{"compound": "Si: the Si(001) surface with 1 C, 1 O and 2 H added, structure 57e422", "method": "PBEsol", "energy change from the start [eV]": 0.18}
{"compound": "LaZnSb2", "space_group": "P4/nmm", "method": "r2SCAN+rVV10", "magnetic moment per atom [μ_B/atom]": 0.0}
{"compound": "TlCdCl3", "space_group": "Pnma", "method": "DD-r2SCANH with spin-orbit coupling", "calculated band gap E_g [eV]": 4.7}
{"compound": "Be2Al3As3I4", "space_group": "C2", "method": "HSE06+D3", "formation energy from the elements [eV/atom]": -0.6}
{"compound": "ZnTe:P ([P] = 10^18.82 cm⁻³, growth temperature 850 °C, anion share 0.55)", "method": "HSE (33% exact exchange) defect and phase energies in mass action", "thermodynamic supersaturation [eV]": -0.0215}
{"compound": "HgCdO2", "space_group": "C2/m", "method": "r2SCAN+rVV10", "atomic volume [A^3/atom]": 15, "measured": "volume = 15.04 Å³/atom (diffraction)"}
{"compound": "TaSi2", "space_group": "Cmcm", "method": "r²SCAN", "magnetic moment per atom [μ_B/atom]": 0.0}
{"compound": "MoS2, doped with 10^19 cm⁻³ Nb, grown at 475 °C with anion share 0.1", "method": "r2SCAN", "base-10 logarithm of the hole concentration per cm³": 18.46, "thermal ionisation energy of the acceptor [eV]": 0.0980, "thermodynamic supersaturation [eV]": -0.186}
{"compound": "ZrIrSi", "space_group": "Pnma", "method": "r²SCAN", "atomic volume [A^3/atom]": 16}
{"compound": "LaIr3B2", "space_group": "P6/mmm", "method": "r2SCAN+rVV10", "calculated band gap E_g [eV]": 0.0, "measured": "band gap = 0 eV (CaCu5 type (hP6), a metal, no gap)"}
{"compound": "diamond (C), doped with 10^18.5 cm⁻³ B, grown at 1700 °C", "method": "r2SCAN", "remark": "an upper limit", "log₁₀ of the charge carried by compensating defects in e per cm³": 12}
{"compound": "BP:Be ([Be] = 10^19.55 cm⁻³, growth temperature 1100 °C, anion share 0.2)", "method": "r2SCAN", "base-10 logarithm of the hole concentration per cm³": 19.55, "thermal ionisation energy of the acceptor [eV]": 0.0727, "thermodynamic supersaturation [eV]": 0.0453}
{"compound": "GaN: GaN with 1 Mg, 2 O and 1 H added, and 1 N removed, in charge state −2, structure f4dca0", "method": "r²SCAN", "energy change from the start [eV]": -3.16}
{"compound": "SiC: 4H-SiC with 3 C, 1 P and 1 H added, and 1 Si removed, in charge state +1, structure 65bd09", "method": "PBEsol", "energy change from the start [eV]": 0.05}
{"compound": "Sc3PbC", "space_group": "Pm-3m", "method": "r²SCAN", "crystal density [g/cm^3]": 6.26, "energy relative to competing phases [meV/atom]": -50, "atomization energy per atom [eV/atom]": 5.32, "total density of states (TDOS) at E_F [per eV per atom]": 0.51}
{"compound": "HfSiAs", "space_group": "P4/nmm", "method": "r²SCAN", "formation energy from the elements [eV/atom]": -0.7}
{"compound": "Ba2AlGe", "space_group": "Pmmn", "method": "r2SCAN+rVV10", "crystal density [g/cm^3]": 4.49, "atomization energy per atom [eV/atom]": 3.58, "total density of states (TDOS) at E_F [per eV per atom]": 0.331}
{"compound": "Li2Lu2Cu2P3", "space_group": "P-3m1", "method": "r²SCAN", "formation energy from the elements [eV/atom]": -0.9}
{"compound": "AcPtSn", "space_group": "I4_1md", "system": "(110)-oriented surface", "method": "r2SCAN+rVV10", "surface energy γ [J/m²]": 1.1}
{"compound": "BaZrN2", "space_group": "P4/nmm", "method": "r2SCAN+rVV10", "crystal density [g/cm^3]": 5.89, "atomization energy per atom [eV/atom]": 6.05}
{"compound": "MgTeO4", "space_group": "P2/c", "method": "r2SCAN+rVV10", "calculated band gap E_g [eV]": 2.5}
{"compound": "KZrSe2F", "space_group": "P2_1/m", "method": "r2SCAN+rVV10", "calculated band gap E_g [eV]": 1.5}
{"compound": "LiZrTe2", "space_group": "P-3m1", "method": "r2SCAN+rVV10", "crystal density [g/cm^3]": 5.94, "energy relative to competing phases [meV/atom]": -3, "atomization energy per atom [eV/atom]": 4.27, "total density of states (TDOS) at E_F [per eV per atom]": 0.49}
{"compound": "alpha-ZrNCl", "method": "vdW-DF-cx", "atomic volume [A^3/atom]": 20, "measured": "ZrNCl (R-3m): volume = 17.29 Å³/atom (diffraction)"}
{"compound": "Bi2Ge3O9", "space_group": "P63/m", "method": "r²SCAN", "crystal density [g/cm^3]": 6.16, "energy relative to competing phases [meV/atom]": 21, "atomization energy per atom [eV/atom]": 4.63}
{"compound": "ReCo3Si4", "space_group": "R3", "method": "r²SCAN", "atomic volume [A^3/atom]": 12}
{"compound": "LiAl3B2O8", "space_group": "P2_1/c", "method": "r²SCAN", "magnetic moment per atom [μ_B/atom]": 0.0}
{"compound": "SrNiSi", "space_group": "Pnma", "system": "(101)-oriented surface, no spin", "method": "r²SCAN", "surface energy γ [J/m²]": 0.6}
{"compound": "Sm3Y2Pd2Sb", "space_group": "Fmm2", "method": "r²SCAN", "atomic volume [A^3/atom]": 26}
{"compound": "Cs2PbB6O12", "space_group": "P-3", "system": "(0001)-oriented surface", "method": "r2SCAN+rVV10", "VBM depth below vacuum [eV]": 5.6}
{"compound": "Na2FeO4", "space_group": "Cmcm", "method": "r2SCAN+U", "magnetic moment per atom [μ_B/atom]": 0.0}
{"compound": "calcite-type ScBO3", "space_group": "R-3c", "method": "r²SCAN", "ion-clamped dielectric constant (r²SCAN)": 3.63}